Within r2SCAN, Ga2Se2Te in I41md is found to have a theoretical energy band gap of 2.10 eV.

Within HSE06@PBE, Sn2LaKO6 in I-42m is found to have a theoretical energy band gap of 3.35 eV.

Within PBEsol, the (11-20) surface of BaAuZnIn in R3m (4.5 Å film) (remark: doubtful) is found to have a theoretical energy band gap of 0.00 eV.

The (001) surface of Ru2Si in C2/m (16.2 Å film) was studied in HSE06, where its theoretical energy band gap equals 0.00 eV.

Within r²SCAN+rVV10, a (001)-oriented surface of Ga2Ni2Sr in Fddd (9.4 Å film) is found to have a theoretical energy band gap of 0.00 eV.

Al2Ni2PtCo in P4mm was studied in SOGGA, where its theoretical energy band gap equals 0.00 eV.

A (11-20)-oriented surface of TlRbI2 in R3m (9.8 Å film) was studied in HISS, where its theoretical energy band gap equals 4.00 eV.

Within HSE03, AgPdZr in P63/mmc is found to have a theoretical energy band gap of 0.00 eV.

SnAu2In2 in P-3m1 was studied in HSE06, where its theoretical energy band gap equals 0.00 eV.

BaCuSF (barium copper sulfide fluoride) in P4/nmm was studied in HSE06, where its theoretical energy band gap equals 2.83 eV. Experiment gives BaCuSF (P4/nmm) a band gap of 3.2 eV (P4/nmm, 298 K, bulk, undoped).

Within rSCAN, a (100)-oriented surface of AlB2As3 in I-4m2 (8.9 Å film) is found to have a theoretical energy band gap of 0.00 eV.

A (11-20)-oriented surface of NiTe (nickel monotelluride) in R3m (20.7 Å film) was studied in optB88-vdW, where its theoretical energy band gap equals 0.00 eV.

Within HSE06, a (100)-oriented surface of NiMnCaP2 in I-4m2 (5.7 Å film) is found to have a theoretical energy band gap of 0.00 eV.

A (100)-oriented surface of HgMnRb2Cl6 in Fm-3m (10.8 Å film) was studied in HISS (remark: not the ground state), where its theoretical energy band gap equals 2.46 eV.

Within r²SCAN+D3(BJ)-ATM, a (11-20)-oriented surface of Zn2RbCsP2 in P-3m1 (4.1 Å film) is found to have a theoretical energy band gap of 1.70 eV.

A (001)-oriented surface of GaAg6Au5 in Immm (6.0 Å film) was studied in r²SCAN+SOC, where its theoretical energy band gap equals 0.00 eV.

A (10-11)-oriented surface of μ-phase Ni7Ta6 (12.3 Å film) was studied in PBEsol, where its theoretical energy band gap equals 0.00 eV.

A (100)-cut slab of Sn2AgRh2 (about 11 Å thick (on the ordered crystal's own axes), with Ir for the outermost Rh) was studied in HSE06, where its theoretical energy band gap equals 0.00 eV.

A (11-20)-cut slab of NiCaSi2 (about 8 Å thick (on the ordered crystal's own axes), with La for the outermost Ca) was studied in HSE03+SOC, where its theoretical energy band gap equals 0.00 eV.

LaBa2O3 in Immm was studied in BEEF-vdW, where its theoretical energy band gap equals 0.00 eV.

A (100)-oriented surface of CuPtW in P4/nmm (6.9 Å film) was studied in r2SCAN, where its theoretical energy band gap equals 0.00 eV.

Within r2SCAN, In2TaTi3 in P4/mmm is found to have a theoretical energy band gap of 0.00 eV.

A (100)-oriented surface of NbZr4N4 in I4/m (3.5 Å film) was studied in r²SCAN+D3(BJ)+SOC, where its theoretical energy band gap equals 0.00 eV.

A 2D sheet of TaZrHfSe6 in R3 (2 layers) was studied in HSE06+D3(BJ), where its theoretical energy band gap equals 0.00 eV.

Within HSE06, NiRh4 in Immm is found to have a theoretical energy band gap of 0.00 eV.

InCuHf2 in I4/mmm was studied in HSE06, where its theoretical energy band gap equals 0.00 eV.

Within TM, Mo3TaC2N2 in P-6m2 is found to have a theoretical energy band gap of 0.00 eV.

Within r2SCAN, a (110)-oriented surface of Ag2GeS2Se in Cmc21 (12.0 Å film) is found to have a theoretical energy band gap of 1.38 eV.

Within PBEsol, PdCo2Si2 in P4/mbm is found to have a theoretical energy band gap of 0.00 eV.

Within LDA, a 2D sheet of ordered HfSe1.2Te0.8 in Cm (1 layer) is found to have a theoretical energy band gap of 0.00 eV.

Within HSE12s, the (110) surface of Ba2V2O7 in C2/m (6.2 Å film) is found to have a theoretical energy band gap of 5.19 eV. Measurements on bulk Ba2V2O7 (P-1) find a band gap of 3.09 eV (powder, UV-visible absorption edge).

Within v2-sregTM, a (010)-oriented surface of ordered Mg0.5Hg0.5S in Pmc21 (14.0 Å film) is found to have a theoretical energy band gap of 1.69 eV.